Calculated properties

Q: What does PET-OMat-S (machine-learned potential) give for Ta6PtPd [P4/mmm]?
A: The formation energy is -0.20 eV atom⁻¹.

Task: estimate the PET-OMat-S (machine-learned potential) result for TaTiC2 [P-6m2].
Answer: cell volume per atom 12.7 Å^3/atom

Q: What does r2SCAN give for ordered Mg0.5Zn0.5O [Pmmn]?
A: The first-shell O bond distance (max.) is 2.145 Å.

Q: What does r2SCAN give for TaRuAlCo [Pmmm] (remark: doubtful: it includes the strain energy of another functional's geometry)?
A: The formation energy is -0.51 eV atom⁻¹.

Task: estimate the SevenNet-l3i5 (machine-learned potential) result for LaYAl2O6 [P4/mmm] (uniaxially strained by -0.8% along [001]) (remark: without LO-TO splitting).
Answer: highest phonon wavenumber at q = 0 (without LO–TO splitting) 742 cm⁻¹

Task: estimate the PET-MAD-S 1.6 (machine-learned potential) result for L21 NbRu2Al.
Answer: longitudinal wave velocity of the polycrystalline aggregate 6.290 km/s, shear sound speed (polycrystalline) 3.520 km/s and θ_D from the mean sound velocity 477.4 K

Task: estimate the PBEsol result for gamma-ZrH (12 GPa).
Answer: lowest q = 0 optical phonon frequency ν_opt (minus sign if imaginary) 152.2 cm⁻¹

Q: What does PET-OMat-S+D3(BJ) (machine-learned potential) give for ordered In0.5Ga0.5P0.75Sb0.25 [Cmm2] (Ima2 configuration)?
A: The shear modulus (VRH average) is 31.86 GPa, the Hill-averaged Young's modulus is 81.71 GPa, the highest Gamma-point phonon wavenumber of the calculated cell is 324.7 cm⁻¹ and the configurational energy (Amm2 ordering taken as zero) is -2.949 meV atom⁻¹.

Q: What does SevenNet-l3i5 (machine-learned potential) give for AlPb2NbO6 [Pmm2]?
A: The formation energy is -2.08 eV atom⁻¹.

Q: What does r2SCAN0 give for 1T-HfSe2 [P-3m1] (biaxial ε_∥ = -0.75%, (0001) plane)?
A: The theoretical lowest direct bandgap is 2.993 eV.
As measured, unstrained HfSe2 (1T, P-3m1) has a smallest direct gap of 2.02 eV (reflectivity).

Q: What does PBEsol give for ordered Zr0.5Ti0.5PdSn [P-4m2] (4 GPa)?
A: The cell volume per atom is 19.5 Å^3/atom.

Task: estimate the AM05 result for YAlO3 [R-3c] (remark: doubtful: it includes the strain energy of another functional's geometry).
Answer: ΔE (vs. Pm-3m phase) -104.2 meV atom⁻¹